Calculations on ordered Sn₀.₂Ge₀.₂Si₀.₆ (space group R3m) with DFT-PBE yield a volume of 24.1 Å³/atom. With DFT-PBE, we obtain for Ag1 Bi1 Br5 Cs2 I1 (space group I4mm) a volume of 39.5 Å³/atom. With PBE+D3(BJ), we obtain for S4 Ta1 W1 (space group P-3m1) a volume of 18.1 Å³/atom. With DFT-PBE, we obtain for Mn2 Pd3 Sn1 (space group P-3m1) a volume of 16.1 Å³/atom. With DFT-r2SCAN, we obtain for simple cubic Sn a volume of 28.6 Å³/atom. When Sn (I41/amd) is measured, the volume is 27.06 Å³/atom (298 K, diffraction). Calculations on Ge1 Pd3 Pt3 Si2 (space group P-6) with MACE-MPA-0 (machine-learned potential) yield a volume of 15.0 Å³/atom. Calculations on orthorhombic Bi₂Se₃ with GFN1-xTB (tight binding) yield a volume of 25.2 Å³/atom. When Bi2Se3 (Pnma) is measured, the volume is 28.11 Å³/atom (diffraction). Calculations on Al1 C2 Li1 O6 (space group R-3) with BLYP yield a volume of 9.3 Å³/atom. Calculations on NiAs-type MoN (space group P63/mmc) (at 10 GPa) with optB86b-vdW yield a volume of 9.7 Å³/atom. As measured, MoN (P63mc) at ambient pressure has a volume of 10.01 Å³/atom (diffraction). With EAM (force field), we obtain for Al10 Cu1 Pt4 (space group I4/mmm) (uniaxially strained by -2.4% along [110]) a volume of 16.9 Å³/atom. Calculations on Bi12 Ni4 Sn1 (space group Im-3) with DFT-PBE yield a volume of 26.9 Å³/atom. With PET-OMat-S (machine-learned potential), we obtain for CuInW2O8 (space group C2/c) a volume of 12.2 Å³/atom. Experimentally, CuInW2O8 (C2/c) has a volume of 11.68 Å³/atom (diffraction). With DFT-PBE, we obtain for MnAl4 (space group Im-3m) a volume of 17.8 Å³/atom. With SevenNet-0+D3(BJ) (machine-learned potential), we obtain for ordered Zn₀.₂₅Cd₀.₇₅S₀.₇₅Se₀.₂₅ (space group P1) (P1 ordered phase, 46% dissimilar pairs) a volume of 24.5 Å³/atom. Calculations on Cd2PI (space group P3m1) with PET-OMAD-S (machine-learned potential) yield a volume of 30.9 Å³/atom. With PET-MAD-S 1.6 (machine-learned potential), we obtain for Ba3 S6 W1 (space group Fm-3m) a volume of 28.9 Å³/atom. With PET-OMAD-S (machine-learned potential), we obtain for O6 Pb1 Sr1 Ti2 (space group P4/mmm) a volume of 11.9 Å³/atom. Calculations on Co2 Si2 Zr1 (space group I4/mmm) with DFT-r2SCAN yield a volume of 13.4 Å³/atom. Calculations on double perovskite Ba₂YbRuO₆ with MACE-MPA-0 (machine-learned potential) yield a volume of 14.7 Å³/atom. With GFN1-xTB (tight binding), we obtain for ordered In₀.₅Ga₀.₂₅Al₀.₂₅N (space group P3m1) (P3m1 ordered phase, 40% dissimilar pairs) a volume of 14.9 Å³/atom. With Tersoff (force field), we obtain for C3 Si1 (space group Imm2) (uniaxially strained by +1% along [100]) (remark: doubtful: it relaxed to a cell whose proportions differ from the given one's by over 8%) a volume of 8.4 Å³/atom. With SevenNet-0 (machine-learned potential), we obtain for Ir1 Ni3 Si4 (space group Pm) ((010) biaxial strain, ε = -0.75%) a volume of 12.8 Å³/atom. With r2SCAN+rVV10, we obtain for 3R-MoSe₂ (space group R3m) ((0001) biaxial strain, ε = +1.5%) a volume of 21.1 Å³/atom. With PBE+D3(BJ), we obtain for Re1 Se2 Te2 W1 (space group P-6m2) a volume of 21.4 Å³/atom. Calculations on Ti6IrAu (space group Pm-3) with PET-MAD-S 1.6 (machine-learned potential) yield a volume of 16.1 Å³/atom. With DFT-r2SCAN, we obtain for As1 Ga7 Sb6 (space group R3m) a volume of 28.0 Å³/atom. With DFT-PBEsol, we obtain for ordered ZnS₀.₅Se₀.₂₅Te₀.₂₅ (space group P3m1) a volume of 22.1 Å³/atom. Calculations on Ni4GeSi3 (space group R3) with PET-OMat-S (machine-learned potential) yield a volume of 11.9 Å³/atom. Calculations on ordered MoSnS₂.₅Se₁.₅ (space group Cm) with rev-vdW-DF2 yield a volume of 22.4 Å³/atom. Calculations on S1 Se1 Si1 (space group P3m1) with r2SCAN+D3(BJ)-ATM yield a volume of 20.0 Å³/atom. With DFT-PBE, we obtain for lonsdaleite Ge a volume of 24.0 Å³/atom. Experiment gives Ge (Fd-3m) a volume of 22.64 Å³/atom (298 K, diffraction). With DFT (LDA), we obtain for Ba3Si2 (space group P43212) a volume of 31.4 Å³/atom.